DFT results

compound	space group	system	observed	functional	remark	result
HfSSe	No. 156	-	-	PBE+D3(BJ)	without LO-TO splitting	highest-frequency Γ mode without LO–TO splitting 304 cm-1
HfZrCN	No. 6	-	-	GGA-PBEsol	-	E$_{form}$ -1.52 eV per atom
Fe$_{7}$Co$_{4}$Ni$_{3}$	No. 123	uniaxial ε_[001] = -2.25%, ε$_{⊥}$ = 0	-	GGA-PBEsol	doubtful	E(ε) − E(0) 4.306 meV/atom
fluorite TiO$_{2}$	No. 225	-	TiO2 (P42/mnm): volume 10.39 Å³/atom (300 K, diffraction)	SevenNet-l3i5 (machine-learned potential)	-	V/N 9.4 Å^3/atom
NbW$_{3}$S$_{8}$	-	ultrathin sheet, uniaxially strained by +2.4% along a shortest lattice vector, transverse dimensions unchanged	-	GGA-PBEsol	-	average nearest-neighbor distance 2.402 Å; thickness between the outermost atoms 3.104 Å; shortest Nb–neighbor distance in the first coordination shell 2.445 Å; maximum distance from Nb to its first-shell neighbors 2.466 Å
InVO3	R3c	-	-	GGA-PBEsol	-	cell length a 5.290 Å; c 13.64 Å; volumetric mass density 6.442 g cm⁻³; average nearest-neighbor distance 2.004 Å; shortest O–neighbor distance in the first coordination shell 1.975 Å; maximum distance from O to its first-shell neighbors 2.323 Å
Hf$_{2}$Au$_{3}$Ga$_{3}$	No. 38	-	-	MACE-MPA-0 (machine-learned potential)	-	V/N 17.6 Å^3/atom
ScMn6Sn4Ge2	P6/mmm	-	-	GGA-PBEsol	-	total magnetic moment per atom 0.93 μ_B/atom
ordered In$_{0.5}$Ga$_{0.5}$N	No. 156	-	-	GGA-PBEsol	-	incompressibility 154 GPa
ordered In$_{0.625}$Ga$_{0.375}$S	No. 156	-	-	r2SCAN+D3(BJ)	-	electron band mass 0.22 m0
TaVN$_{2}$	No. 25	-	-	GGA-PBE	-	volumetric mass density 10.92 g cm⁻³; average nearest-neighbor distance 2.147 Å; cell length a 2.791 Å; unit-cell parameter b 2.872 Å; c 4.928 Å; average V-site bond length (6 nearest neighbors) 2.143 Å
TlIn$_{2}$P$_{3}$	No. 156	-	-	GGA-PBEsol	doubtful	elastic constant C$_{44}$ 24.28 GPa; Poisson's ratio (Voigt–Reuss–Hill average) 0.311; polycrystalline longitudinal sound velocity 4.186 km/s; transverse acoustic velocity v$_{T}$ in polycrystalline form 2.192 km/s; θ$_{D}$ from elastic constants 246.5 K